First-principles data

PBE0 predicts that K3Cu3Th2S7 (Cmcm) has a ΔH<sub>f</sub> of -1.5 eV atom⁻¹. HSE06+D3 gives antifluorite diberyllium boride (Fm-3m, No. 225) a stiffness matrix element C33 of 270 GPa, a stiffness matrix element C44 of 142 GPa and a stiffness matrix element C66 of 142 GPa. When EuSe (Fm-3m) is measured, the C11 is 116 GPa (cubic, 77 K) and the C12 is 12 GPa (cubic, 77 K). r2SCAN0 gives rock-salt europium(II) selenide (Fm-3m, No. 225) an aggregate shear modulus of 32.2 GPa, a Young's modulus of a randomly oriented polycrystal of 78.5 GPa, a ν (polycrystalline) of 0.219, a stiffness matrix element C11 of 112 GPa, a stiffness matrix element C12 of 13.5 GPa and a stiffness matrix element C13 of 13.5 GPa. Experiment gives LuPO4 (I41/amd) a bulk modulus of 184 GPa (powder, high-pressure X-ray diffraction). BLYP predicts that zircon-type LuPO4 (I41/amd) has a B<sub>0</sub> of 134 GPa. In experiments on KTaO3 (Pm-3m), the refractive index is 2.24 (cubic, single crystal, at 623 nm). r2SCAN meta-GGA gives cubic perovskite potassium tantalum oxide (remark: of the electrons alone, at long wavelengths) a refraction index of 2.22 and a birefringence of 0.000. DFT (PBE) predicts that full-Heusler Pd<sub>2</sub>HfGa has a unit-cell parameter a of 6.427 Å. r2SCAN+rVV10 predicts that dicalcium cuprate (Immm, No. 71) (remark: in its own antiferromagnetic order) has a magnetization M of 0.0 μ_B/atom. r2SCAN0 predicts that lithium nitrate (R-3c, No. 167) has an average volume per atom of 9 Å^3/atom. In experiments on IrAs3 (Im-3), the volume is 18.97 Å³/atom (diffraction). HSE06+D3 gives iridium triarsenide (Im-3, No. 204) an average volume per atom of 18 Å^3/atom. Experiment gives TaB2 (P6/mmm) a = 3.074, c = 3.29 Å (AlB2 type). MS2 predicts that AlB2-type tantalum diboride (P6/mmm, No. 191) has a unit-cell parameter a of 3.059 Å and a lattice constant c of 3.346 Å. BEEF-vdW gives HfAg (P4/nmm, No. 129) a unit-cell parameter a of 3.447 Å and a lattice constant c of 6.726 Å. Experimentally, KSb (P21/c) has a band gap of 0.9 eV. r2SCAN0 predicts that KSb (P2<sub>1</sub>/c, No. 14) has a theoretical minimum direct band gap of 2.02 eV. When CrSi (P213) is measured, a = 4.62 Å (B20 (FeSi type)). DFT (PBE) gives B20 chromium monosilicide a unit-cell parameter a of 4.596 Å. Measurements on LiB3O5 (Pna21) find a band gap of 7.75 eV (298 K, direct). G0W0 from HSE06 predicts that LBO (LBO) (on the r2SCAN structure) has a theoretical band gap of 10.5 eV. In experiments on CsCl (Pm-3m), the zone-centre TO phonon is 99 cm⁻¹ (infrared reflectivity oscillator fit). PET-OMAD, harmonic, on a structure that the potential relaxed and DFT didn't predicts that B2 caesium chloride has a TO phonon frequency at Γ of 90.9 cm^-1. As measured, HgIn2Te4 (I-4) has a band gap of 0.86 eV (defect chalcopyrite (uncertain), 298 K). HSE06 hybrid DFT gives defect chalcopyrite HgIn<sub>2</sub>Te<sub>4</sub> (on the r2SCAN+rVV10 structure) a theoretical band gap of 1.3 eV.